DFT results

SnAl2Se in I-42d, external pressure of 4 GPa; BEEF-vdW; calculated band gap: 1.14 eV
NiWO4 in P2/c; HSE06 hybrid DFT; calculated band gap: 3.36 eV; vs lab value: optical gap = 3.0 eV (from a Tauc plot that assumes an indirect gap, at room temperature, by optical absorption, on a platelet of compacted powder)
chalcopyrite CuBSe2; SOGGA11-X; calculated band gap: 4.34 eV
Sr3Sb2O8 in R-3m; GW (G₀W₀@r2SCAN); calculated band gap: 5.10 eV
ZrSSe, sheet; r2SCAN meta-GGA; calculated band gap: 1.19 eV
MnAg2SeO6 in R3, collinear up-up-down state; MVS; calculated band gap: 0.90 eV
Cd3Sr2BaO6 in C2; HLE16; calculated band gap: 3.00 eV
brannerite-type zinc metavanadate, (010) biaxial strain, ε = -1.5%; HSE06 hybrid DFT; calculated band gap: 3.55 eV; vs lab value: unstrained ZnV2O6 (C2/m): band gap = 2.09 eV (powder, diffuse reflectance)
MgMoNbC in P-3m1; HSEsol; calculated band gap: 0.00 eV
Kr (krypton) in Fm-3m, external pressure of 8 GPa; rev-vdW-DF2; calculated band gap: 7.66 eV; vs lab value: Kr (solid, Fm-3m) at ambient pressure: band gap = 11.7 eV (from Wannier series limit, n=2 and 3 lines, optical exciton series)
BiLaBa2O6 in C2/m; evGW0@r2SCAN; calculated band gap: 3.91 eV; vs lab value: optical gap = 1.77 eV (monoclinic double perovskite, powder, diffuse reflectance)
Cu2CdTiSe2Te2 in Fmm2; HSE06 hybrid DFT; calculated band gap: 1.06 eV
Al3B5Sb5As3 in P3m1; mBEEF; calculated band gap: 0.00 eV
ordered ScTe0.75Se0.25 in Cmmm, uniaxially strained by -2.4% along [100]; GGA-PBEsol; calculated band gap: 0.00 eV
ordered Hf0.25Zr0.75O2 in I-42m, (100) biaxial strain, ε = -0.75%; optB88-vdW; calculated band gap: 4.16 eV
Tl2SiS3 in C2/m, on the lattice of Cs2SiS3; BLYP; calculated band gap: 2.44 eV; vs lab value: unstrained Tl2SiS3 (P-1): band gap = 2.6 eV
TlNa2PSe4 in I-42m; DSH; calculated band gap: 3.30 eV
SnHfLi4Na4O8 in P-1; HSE06 hybrid DFT; calculated band gap: 4.23 eV
Sc3Al2Ga2N7 in R3m; HSE06 hybrid DFT; calculated band gap: 2.33 eV
PbCd2 in Fm-3m, fixed Mg2Pb cell; r2SCAN meta-GGA; calculated band gap: 0.00 eV
ZnSnPbSe3 in I4mm, external pressure of 2 GPa; r2SCAN meta-GGA; calculated band gap: 0.00 eV
4H-carborundum, +3% [1-100]/[11-20] shear strain; evGW@r2SCAN; calculated band gap: 3.19 eV; vs lab value: unstrained SiC (4H, P63mc): band gap = 3.26 eV (below 5 K)
Mn2CSb in P63/mmc; SCAN; calculated band gap: 0.00 eV
MgC2 (magnesium dicarbide) in P42/mnm; r2SCAN50; calculated band gap: 6.52 eV
FeAg2GeSe4 in Pmn21; HSE06 hybrid DFT (remark: not the ground state); calculated band gap: 0.87 eV
MnZrO4 in P21/c, external pressure of 1.5 GPa; r2SCAN meta-GGA; calculated band gap: 1.36 eV
Cu5MgS5Se in P3m1, (0001) biaxial strain, ε = +1.5%; HSE06 hybrid DFT; calculated band gap: 0.00 eV
In2Al3P5 in R3m, -0.75% biaxial strain in the (10-10) plane; GGA-PBEsol; calculated band gap: 0.92 eV
TiNb3P4 in Pmm2; HSE06 hybrid DFT; calculated band gap: 0.00 eV
Nb2W3Ta2 in R-3m; HSEsol+SOC; calculated band gap: 0.00 eV
ordered Zr0.75Ti0.25CoGe in Pm, uniaxially strained by +2.4% along [100]; DFT-LDA; calculated band gap: 0.00 eV
HfTiP in P-62m, +1% uniaxial strain along [11-20], other dimensions held; r2SCAN meta-GGA; calculated band gap: 0.00 eV